Computed values

When BaCuTeF (P4/nmm) is calculated with BEEF-vdW, the atomic volume is 24 Å³ per atom.
Experiment gives Sr3Ti2O7 (I4/mmm) a volume of 12.92 Å³/atom (diffraction). We ran revTPSS on Ruddlesden–Popper Sr3Ti2O7 (I4/mmm) and found that its atomic volume is 13 Å³ per atom.
In experiments on BiSCl (Pnma), the volume is 25.33 Å³/atom (diffraction). When demicheleite-(Cl) (bismuth sulfide chloride) (Pnma) is calculated with PBE (remark: it relaxed far from the starting structure), the atomic volume is 30 Å³ per atom.
Measurements on Na2SrGeS4 (R3c) find a volume of 23.15 Å³/atom (296 K, diffraction). When Na$_2$SrGeS$_4$ (R3c) is calculated with HSE06, the atomic volume is 24 Å³ per atom.
When K2Se (Fm-3m) is measured, the volume is 37.69 Å³/atom (diffraction). When antifluorite potassium selenide (Fm$\bar{3}$m) is calculated with rVV10, the atomic volume is 38 Å³ per atom.
Experimentally, ZnCr2O4 (Fd-3m) has a volume of 10.32 Å³/atom (298 K, diffraction). When zinc chromite (Fd$\bar{3}$m) is calculated with r2SCAN+U, the atomic volume is 10 Å³ per atom.
In the lab, GaBO3 (R-3c) shows a volume of 8.53 Å³/atom (100 K, diffraction). When calcite-type GaBO3 (R-3c) is calculated with PBE, the atomic volume is 9 Å³ per atom.
We ran AM05 on titanium aluminum carbide 312 (P6$_3$/mmc) and found that its atomic volume is 12 Å³ per atom.